Task: estimate the DFT (PBEsol) result for the (001) surface of galena (PbS) [Fm-3m] (12.1 Å film).
Answer: ionization energy 4.58 eV
In experiments on PbS (Fm-3m), the ionisation energy is 5 eV (photoemission threshold).

Task: estimate the DFT (PBE) result for the (100) surface of SnSi3 [Pmma] (4.0 Å film, hydrogen-capped).
Answer: ionization energy 4.84 eV

Q: What does r2SCAN0+D4 give for the (010) surface of MgCdZn2O4 [Amm2] (8.0 Å film)?
A: The ionization energy is 6.14 eV.

Task: estimate the DFT (r2SCAN) result for a free-standing 2D crystal of Si3H.
Answer: ionization energy 4.97 eV

Q: What does DFT (PBEsol) give for the (100) surface of Cd3SSe2 [Imm2, #44] (6.5 Å film)?
A: The ionization energy is 5.75 eV.

Task: estimate the DFT (r2SCAN) result for a free-standing 2D crystal of Nb2W3S5Se5 [Cm, #8] (1 layer) (remark: doubtful).
Answer: ionization energy 5.73 eV

Task: estimate the DFT (LDA) result for a free-standing 2D crystal of zirconium(IV) sulfide.
Answer: ionization energy 6.49 eV

Q: What does DFT (PBEsol) give for a free-standing 2D crystal of BiSbTe3?
A: The ionization energy is 5.13 eV.

Task: estimate the DFT (PBEsol) result for the (0001) surface of ilmenite-type magnesium metagermanate (13.8 Å film).
Answer: ionization energy 5.83 eV

Q: What does WC give for the (010) surface of Al2B3P5 [Cm, #8] (6.8 Å film)?
A: The ionization energy is 5.46 eV.

Q: What does DFT (PBE) give for the (110) surface of ZrGeTe4 [Cmc21, #36] (3.9 Å film)?
A: The ionization energy is 5.03 eV.

Q: What does rev-vdW-DF2 give for a free-standing 2D crystal of orthorhombic germanium monoselenide (3 layers)?
A: The ionization energy is 4.72 eV.
When GeSe (orthorhombic (GeS-type, Pnma)) is measured, the ionisation energy is 5.47 eV (photoemission).

Task: estimate the RPBE result for the (11-20) surface of GaAlO3 [R3c, #161] (7.3 Å film).
Answer: ionization energy 6.86 eV

Q: What does DFT (PBE) give for the (11-20) surface of Cd5S2SeTe2 [R3m] (6.5 Å film)?
A: The ionization energy is 5.32 eV.

Q: What does AM05 give for the (11-20) surface of In2Ga2AlAs5 [R3m] (6.2 Å film)?
A: The ionization energy is 4.94 eV.

Task: estimate the PW91 result for a free-standing 2D crystal of ZnBi2Te4 [R-3m, #166] (1 layer).
Answer: ionization energy 5.06 eV

Task: estimate the HSE06@PBE result for the (0001) surface of alpha-gallium(III) oxide (9.0 Å film).
Answer: ionization energy 8.23 eV

Q: What does DFT (PBEsol) give for the (111) surface of cubic magnesium germanide (18.4 Å film)?
A: The ionization energy is 3.27 eV.

Q: What does PBEsol+D3(BJ) give for the (11-20) surface of GaAlAsSb [R3m, #160] (12.6 Å film)?
A: The ionization energy is 4.84 eV.

Task: estimate the PBE+D3(BJ) result for the (100) surface of Ga2AlAsSb2 [Imm2] (8.6 Å film).
Answer: ionization energy 4.69 eV

Task: estimate the revPBE result for a free-standing 2D crystal of Ga3Te2Se (remark: doubtful).
Answer: ionization energy 5.14 eV

Q: What does DFT (LDA) give for the (001) surface of rock-salt potassium chloride (6.2 Å film)?
A: The ionization energy is 6.43 eV.
Experiment gives KCl (Fm-3m) an ionisation energy of 8.72 eV (photoelectric threshold).

Q: What does rev-vdW-DF2 give for a free-standing 2D crystal of Sb6Se2Te7 [C2/m, #12] (1 layer)?
A: The ionization energy is 5.31 eV.

Q: What does DFT (PBE) give for the (010) surface of AlBN2 [Cm, #8] (4.1 Å film)?
A: The ionization energy is 4.84 eV.

Task: estimate the DFT (r2SCAN) result for the (001) surface of tetragonal BaO2 [I4/mmm] (10.1 Å film).
Answer: ionization energy 4.65 eV

Task: estimate the DFT (PBE) result for the (11-20) surface of Al3BAs4 [R3m, #160] (7.7 Å film).
Answer: ionization energy 5.02 eV

Task: estimate the DFT (PBEsol) result for the (010) surface of TiGeO4 [Cmmm, #65] (12.9 Å film).
Answer: ionization energy 7.79 eV

Task: estimate the DFT (r2SCAN) result for the (100) surface of BaSrF4 [P4/nmm, #129] (6.3 Å film).
Answer: ionization energy 6.49 eV

Q: What does DFT (PBE) give for the (110) surface of PbGe [F-43m] (4.6 Å film)?
A: The ionization energy is 4.32 eV.

Q: What does DFT (r2SCAN) give for a (010)-oriented film of MgZn2S3 (about 12 Å thick ({110} on the underlying cubic axes))?
A: The ionization energy is 6.23 eV.

Q: What does DFT (r2SCAN) give for the (001) surface of bismuth disulfide [C2/m, #12] (4.4 Å film)?
A: The ionization energy is 5.75 eV.

Task: estimate the DFT (PBEsol) result for the (110) surface of MgTe [Fm-3m] (8.4 Å film).
Answer: ionization energy 4.83 eV